tetragonal ordered Ga0.8Al0.2As in I-4m2
functional: MACE-MPA-0+D3(BJ) (machine-learned potential)
lowest optical phonon at the zone centre (negative if imaginary): 59.62 cm⁻¹

zinc-blende GaSb in F-43m, +1.5% biaxial strain in the (110) plane, other dimensions held
functional: GGA-PBEsol
remark: without LO-TO splitting
highest zone-center phonon: 219 cm-1
experiment: unstrained GaSb (zinc blende, F-43m): highest zone-centre phonon 225.6 cm⁻¹ (Raman scattering)

Li2Ge5 in P4/mbm
functional: GGA-PBEsol
volume: 16.5 Å³/atom

orthorhombic FeCoPtNi in Pmmm, +1.2% biaxial strain parallel to (010)
functional: DFT-LDA
calculated band gap: 0.00 eV

Mg3Zn2O5 in C2/m, -1.5% uniaxial strain along [001]
functional: GGA-PBEsol
lattice constant a: 9.932 Å
lattice constant b: 3.008 Å
lattice constant c: 7.219 Å
density: 4.998 g/cm³
mean distance to the nearest neighbour: 2.101 Å
shortest distance from O to its first shell of neighbours: 2.085 Å

TiGeO4 in Pmmm, +2% uniaxial strain along [100]
functional: GGA-PBE
hole mass (harmonic mean over directions): 1.699 m_e
energy relative to the unstrained cell: 4.613 meV/atom
uniaxial stress, positive in tension: 7.115 GPa

trigonal Hf2Ta in P3m1
functional: GGA-PBEsol
volume: 20.2 Å³/atom

tetragonal RuNiAl3 in I4mm, under 2.5 GPa pressure
functional: GGA-PBE
change in volume: -1.492 %